DFT results

PBE gives orthorhombic Sc2In2AlN5(010) surface (space group Imm2) (4.6-Å-thick slab) a calculated smallest direct gap of 1.173 eV. PBEsol predicts that cinnabar cadmium telluride (remark: doubtful: the gap is so narrow that the bands may be crossed or inverted) has a calculated smallest direct gap of 0.166 eV. Experiment gives CdTe (F-43m) a band gap of 1.4 eV (p-type electrode). HSE06@PBE gives orthorhombic GeSiO4(010) surface (space group Cmmm) (12.3-Å-thick slab) a calculated smallest direct gap of 4.242 eV. PBE+D3 gives 2H-silicon carbide(10-10) surface (space group P63mc) (film thickness: 10.7 Å, termination: H) a calculated smallest direct gap of 3.118 eV. As measured, bulk SiC (cubic, F-43m) has a smallest direct gap of 6.0 eV (300 K). HSE06@PBE gives rhombohedral magnesium silicon nitride(11-20) surface (space group R3m) (4.6-Å-thick slab) a calculated smallest direct gap of 2.614 eV. Experimentally, MgSiN2 (Pna21) has a smallest direct gap of 6.35 eV (film, optical transmittance). HSE06@PBE predicts that rhombohedral MgZnO2(10-10) surface (space group R-3m) (4.4-Å-thick slab) has a calculated smallest direct gap of 2.502 eV. In experiments on MgZnO2 (alloy, P63mc), the band gap is 4.5 eV (film). HSE06@PBE gives a (110) film of SnSeS (~8 Å slab cut parallel to {100} of the cubic parent structure, with Te occupying the outermost S sites) a calculated smallest direct gap of 0.970 eV. HSE06@PBE gives the (001) surface of Ge2Si3 (space group C2/m) (5.3 Å film, hydrogen-capped) a calculated smallest direct gap of 3.068 eV.